DFT results

[r²SCAN] intermetallic AuAg8, (110) slab, about 12 Å thick ({100} on the underlying cubic axes), with In for the outermost Ag: electronic density of states near the Fermi level (within about 0.2 eV) = 0.350 states/eV per atom
[r²SCAN] Al2AsSb (Cm): unit cell dimension a = 7.802 Å, unit-cell parameter b = 25.15 Å, lattice constant c = 3.895 Å
[HSE] Zn2Sn2As3Sb (C2), Zn-site Hg, 1 in 8: calculated widest band gap in the vicinity of the Fermi level = 0.332 eV, calculated energy separation between the highest filled and lowest empty states = 0.332 eV
[HSE] zirconium molybdenum germanide Zr4MoGe3 (I4/mcm): average volume per atom = 18 Å^3/atom
[HISS] intermetallic Pt5Ni7 (C2/m): electronic density of states near the Fermi level (within about 0.4 eV) = 0.253 states/eV per atom, electron spin polarization in an energy window around EF = -10.71 %, maximum site-projected spin moment = 1.267 μB
[HSE] lanthanum tin selenide La2SnSe5 (Pbam) (remark: doubtful: it includes the strain energy of another functional's geometry): ΔEf = -1.6 eV/atom
[r2SCAN+rVV10] Pb2CdS2Se (P1), (010) face, 8.4 Å film: calculated minimum direct energy gap = 1.399 eV
[optPBE-vdW] intermetallic CoPt2 (Cmcm), (001) face, 7.6 Å film (remark: doubtful: it includes the strain energy of another functional's geometry): surface energy σ = 2.1 J m-2
[HSE] cubic Laves phase TaCr2, Ta-site Mo, 1 in 8: ΔE_sub = 1.0 eV
[GGA-PBEsol] perovskite strontium ferrate(IV), Fe-site vanadium, 1 in 7: electronic density of states near the Fermi level (within about 0.4 eV) = 0.245 states/eV per atom, electron spin polarization in an energy window around EF = -36.83 %, total spin magnetic moment of the cell = 19.98 μB, maximum site-projected spin moment = 2.653 μB
[HSEsol] silicon phosphide, Si-site Al in a sheet, 1 in 32 (remark: doubtful): valence band maximum below the vacuum level = 6.4 eV
[r²SCAN] intermetallic LaYCo2 (Amm2), (010) face, 6.0 Å film: surface energy σ = 1.3 J m-2
[HSE] yttrium scandium nitride Y2ScN3 (P-3m1), (11-20) face, 5.0 Å film: valence band maximum below the vacuum level = 3.2 eV
[BLYP] magnesium yttrium nickel silicide MgYNi2Si2 (P-3m1), (11-20) face, 8.1 Å film: electronic density of states near the Fermi level (within about 0.2 eV) = 0.655 states/eV per atom
[HSE06@PBE] wurtzite AlP (P63mc), (11-20) surface, 11.6 Å film: EA = 3.6 eV
[HSE] Zr3SiO (Cmcm), (100) face, 3.5 Å film: workfunction = 3.3 eV
[EAM (force field)] intermetallic Ag5Cu (P4/mmm): shear modulus (VRH average) = 32.85 GPa, VRH-averaged elastic modulus E = 89.63 GPa, stiffness matrix element C11 = 167.2 GPa, stiffness matrix element C12 = 67.33 GPa, stiffness matrix element C13 = 98.63 GPa, stiffness matrix element C33 = 126.8 GPa
[optB88-vdW] V4GaSiN2 (P-6m2), vanadium-site Mn (site 1 of 2), 1 in 16: electronic density of states near the Fermi level (within about 0.4 eV) = 0.766 states/eV per atom, electron spin polarization in an energy window around EF = -1.27 %, total spin magnetic moment of the cell = 2.838 μB, maximum site-projected spin moment = 2.508 μB
[GGA-PBEsol] intermetallic LaAuCu2 (R3m), (11-20) face, 4.3 Å film: electronic density of states near the Fermi level (within about 0.2 eV) = 0.581 states/eV per atom
[GGA-PBEsol] intermetallic AgZn4 (C2/m), (001) face, 11.6 Å film: workfunction = 4.2 eV
[GGA-PBEsol] intermetallic Pd13Al9 (P-3m1), Al-site Zn (site 1 of 3), 1 in 18: electronic density of states near the Fermi level (within about 0.4 eV) = 0.324 states/eV per atom
[HSE06+D3(BJ)] beta-vanadium pentoxide (P2_1/m): calculated widest band gap in the vicinity of the Fermi level = 2.799 eV, calculated energy separation between the highest filled and lowest empty states = 2.799 eV; vs experimental value: V2O5 (orthorhombic Pmmn): optical gap 2.11 eV (powder, 300 K, UV-vis diffuse reflectance)
[vdW-DF-cx] Pt3Al (P4/mbm), Pb substituting for Al, 1 in 8: electronic density of states near the Fermi level (within about 0.4 eV) = 0.562 states/eV per atom
[GGA-PBEsol] YSc2Cu (Cmcm), (110) surface, 12.7 Å film: workfunction = 3.3 eV
[GGA-PBEsol] intermetallic SrCaAuAg, (110) slab, about 8 Å thick, with Zn for the outermost Ag: average nearest-neighbor distance = 3.095 Å, out-of-plane distance between the outermost atoms = 5.542 Å, minimum distance d_min from a substitution site to any atom in the rest of the slab = 3.081 Å
[r2SCAN+rVV10] Ba2PbB6O12 (R-3), neutral vacant O site (next to 1 B), 42-atom cell: calculated widest band gap in the vicinity of the Fermi level = 2.810 eV, calculated energy separation between the highest filled and lowest empty states = 2.810 eV
[PBEsol+DMFT] MnFeSi (P-62m), Al substituting for Fe, 16.7% Al: largest long-lived d-shell local moment in the paramagnetic state = 2.723 μB, largest instantaneous d-shell moment m_inst = 3.063 μB
[HSE] Sr4Pd6Zn2Al7Ga (I-42m): average volume per atom = 20 Å^3/atom
[r²SCAN] lithium oxide (Fm-3m), Li-site Re, 1 in 32: calculated widest band gap in the vicinity of the Fermi level = 1.355 eV, calculated energy separation between the highest filled and lowest empty states = 1.267 eV; vs experimental value: undoped Li2O (Fm-3m): band gap 8.0 eV
[HSE] Mg4La2IrRh (Amm2), (010) surface, 6.2 Å film: calculated energy band gap = 0.0 eV
[GGA-PBEsol] Np4As3P (Im-3m) (remark: doubtful: the cell and its end members may not have kept one structure): ΔE_mix vs. Pm-3m NpAs and Pm-3m NpP = 12.28 meV atom⁻¹
[r2SCAN+rVV10] WMo3S6Te2 (Pm), Mo-site Fe (site 1 of 3), 1 in 6: calculated energy separation between the highest filled and lowest empty states = 0.000 eV